Q: What does r²SCAN give for KFe4N4 in I4/m, #87?
A: The shear modulus is 64 GPa and the Young's modulus is 165 GPa.

Q: What does r²SCAN give for the (100) surface of Na2HgSn in Cmcm?
A: The surface energy is 0.31 J/m².

Q: What does r²SCAN give for Ca3LaNi2Co2N4 in Cmm2, #35?
A: The net moment is 0.09 μB per atom.

Task: estimate the r²SCAN result for ZrTiO4 in P2/c.
Answer: shear modulus 47 GPa and Young's modulus 131 GPa
In the lab, ZrTiO4 (alloy, Pbcn) shows a Young's modulus of 161 GPa (impulse excitation on ceramics of several porosities).

Q: What does r2SCAN+U give for CoMoF5 in I-4?
A: The bulk modulus is 33 GPa.

Q: What does r2SCANh give for CaY2H6 in Immm, #71?
A: The density is 3.41 g/cm³ and the energy above competing phases is 22 meV/atom.

Q: What does r²SCAN give for Ti5Co2ZnC5 in P4/mmm?
A: The largest atomic moment is 1.55 μB, the magnetisation is 0.00 T, the size of the spin polarisation at Fermi level is 0.00 % and the lead of parallel spins over the best other order is -6.8 meV per magnetic atom.

Q: What does r2SCAN+D4 give for a (001)-oriented HfAsSe surface in Immm, #71?
A: The work function is 4.94 eV.